Calculated properties

Bi<sub>4</sub>P<sub>2</sub>S<sub>3</sub> (P-3m1)
functional: PET-MAD-S 1.6+D3(BJ) (machine-learned potential)
V/N: 25 Å³ per atom

PbLaSOCl (Pm)
functional: r2SCAN+rVV10
V/N: 26 Å³ per atom

In<sub>2</sub>Sr<sub>3</sub>As<sub>4</sub> (C2/m)
functional: DFT-HSE06
V/N: 31 Å³ per atom

AgAlS<sub>2</sub> (silver aluminium sulfide) (P3m1), -2.4% (11-20) biaxial strain
functional: DFT-PBEsol
V/N: 17 Å³ per atom
experimental value: unstrained AgAlS2 (P3m1): volume 18.14 Å³/atom (diffraction)

LiRbTeI<sub>6</sub> (P312)
functional: HISS
V/N: 46 Å³ per atom

Al<sub>3</sub>Ni<sub>8</sub>B (P422)
functional: DFT-HSE06
V/N: 11 Å³ per atom

NbTaSc<sub>2</sub>Ge<sub>2</sub> (P-4m2)
functional: optB86b-vdW
V/N: 19 Å³ per atom

orthorhombic tridymite (SiO2) (C2221)
functional: PET-OMAD-S (machine-learned potential)
V/N: 15 Å³ per atom
experimental value: volume 15.08 Å³/atom (diffraction)

AlZnPSe (R3m)
functional: DFT-PBEsol
V/N: 21 Å³ per atom

Al<sub>4</sub>HfSc (F-43m)
functional: DFT-r2SCAN
V/N: 17 Å³ per atom

GaZn<sub>2</sub>Y<sub>3</sub> (C2/m)
functional: r2SCAN+SOC
V/N: 23 Å³ per atom

NbHfCo<sub>4</sub>Si<sub>4</sub> (Cmmm)
functional: PET-OMat-S (machine-learned potential)
V/N: 13 Å³ per atom

VLi<sub>5</sub>O<sub>5</sub> (C2/m)
functional: DFT-HSE06
V/N: 9 Å³ per atom

Ni<sub>6</sub>Y<sub>2</sub>B (Fm-3m)
functional: DFT-HSE06
V/N: 13 Å³ per atom

Mg<sub>2</sub>Ti<sub>3</sub> (R-3m)
functional: MACE-MPA-0 (machine-learned potential)
V/N: 19 Å³ per atom

Al<sub>3</sub>AgTi<sub>2</sub> (P2/m)
functional: SOGGA
V/N: 16 Å³ per atom

Sn<sub>2</sub>Se<sub>5</sub> (C2/m)
functional: DFT-HSE06
V/N: 31 Å³ per atom

SnAu<sub>2</sub>Mg (Fm-3m)
functional: WC
V/N: 19 Å³ per atom

GaCdAsSe (R3m)
functional: DFT (LDA)
V/N: 25 Å³ per atom

Heusler InPd<sub>2</sub>Sc (Fm-3m)
functional: optB88-vdW
V/N: 18 Å³ per atom

Ti<sub>2</sub>Se (P6<sub>3</sub>/mmc)
functional: revTPSS
V/N: 17 Å³ per atom
experimental value: Ti2Se (Pnnm): volume 16.46 Å³/atom (diffraction)

Zn2GeSiAs4 (I-42m)
functional: DFT-PBEsol
V/N: 22 Å³ per atom

GaIn<sub>2</sub>AlS<sub>2</sub>Se<sub>4</sub> (P1)
functional: DFT-r2SCAN
V/N: 27 Å³ per atom

HgGeSb<sub>2</sub> (R-3m)
functional: PET-OMat-S (machine-learned potential)
V/N: 26 Å³ per atom

Hg<sub>3</sub>SeTe<sub>2</sub> (I-4m2)
functional: PBEsol+D3(BJ)
V/N: 32 Å³ per atom

InAuTi (F-43m), +3% (001) biaxial strain
functional: PET-OMAD-S+D3(BJ) (machine-learned potential)
V/N: 20 Å³ per atom

PbMg<sub>2</sub>SiP<sub>4</sub> (I-4)
functional: SCAN0
V/N: 23 Å³ per atom

AlSe (aluminum monoselenide) (Fm-3m)
functional: DFT (LDA)
V/N: 19 Å³ per atom

Al6PAs5 (P3m1)
functional: DFT-r2SCAN
V/N: 22 Å³ per atom

Sn<sub>2</sub>Pb<sub>3</sub>MgTe<sub>6</sub> (C2/m), P = 8 GPa
functional: DFT-HSE06
V/N: 28 Å³ per atom

Zr4GeC2P (P-6m2)
functional: PET-OMAD-S (machine-learned potential)
V/N: 16 Å³ per atom

Al<sub>2</sub>TiW<sub>5</sub> (P-4m2)
functional: DFT-r2SCAN
V/N: 15 Å³ per atom